Calculated properties

WMoSeTe$_{3}$ (P3m1, trigonal), $\mathrm{I_{Te}}$ center (site 1 of 3), 1 of 12 replaced
functional: rev-vdW-DF2
cell length a: 3.473 angstrom
unit-cell parameter c: 13.80 angstrom
⟨d⟩ from the doped site to its 3 NNs: 2.763 angstrom
relative variation of the volume per atom: -0.250 %

hcp Au
functional: DFT (PBE)
cell length a: 2.910 angstrom
unit-cell parameter c: 4.903 angstrom
observed: a = 2.9, c = 4.88 Å (diffraction)

Ga$_{3}$NPAs (P3m1, trigonal)
functional: DFT (PBE)
cell length a: 3.738 angstrom
unit-cell parameter c: 9.227 angstrom
density: 4.895 g/cm3
average nearest-neighbor distance ⟨d$_{NN}$⟩: 2.205 angstrom
minimum distance between any two atoms: 1.974 angstrom

PtS (P42/mmc), P substituting for S, under -0.75% of biaxial strain in the (001) plane, 1 in 16
functional: DFT (PBEsol)
cell length a: 3.449 angstrom
unit-cell parameter c: 6.133 angstrom
⟨d⟩ from the doped site to its 4 NNs: 2.289 angstrom
relative variation of the volume per atom: 0.431 %

Ba$_{3}$Sc$_{2}$S$_{6}$ (Fmmm, orthorhombic), $\mathrm{La_{Ba}}$ center (13-fold site), 1 of 9 replaced
functional: DFT (PBEsol)
cell length a: 6.923 angstrom
b: 6.927 angstrom
unit-cell parameter c: 24.22 angstrom
⟨d⟩ from the doped site to its 13 NNs: 3.393 angstrom
relative variation of the volume per atom: -1.538 %

NaCuAs (P6$_{3}$/mmc, hexagonal), $\mathrm{Ti_{Na}}$ center, 1 of 8 replaced
functional: r2SCAN meta-GGA
cell length a: 4.021 angstrom
unit-cell parameter c: 8.132 angstrom
⟨d⟩ from the doped site to its 12 NNs: 2.936 angstrom
relative variation of the volume per atom: -6.898 %

FeCo$_{3}$PtNi$_{3}$ (P$\bar{4}$m2, tetragonal), $\mathrm{Al_{Co}}$ center (next to 4 Co, 4 Ni and 4 Pt), 1 of 12 replaced
functional: DFT (PBEsol)
cell length a: 3.576 angstrom
unit-cell parameter c: 7.010 angstrom
⟨d⟩ from the doped site to its 12 NNs: 2.569 angstrom
relative variation of the volume per atom: 0.592 %

Ba$_{2}$FeNbO$_{6}$ (P4/mmm, tetragonal), $\mathrm{Ca_{Ba}}$ center, 1 of 6 replaced
functional: DFT (PBEsol)
remark: not the ground state
cell length a: 3.969 angstrom
unit-cell parameter c: 8.147 angstrom
⟨d⟩ from the doped site to its 12 NNs: 2.809 angstrom
relative variation of the volume per atom: -1.487 %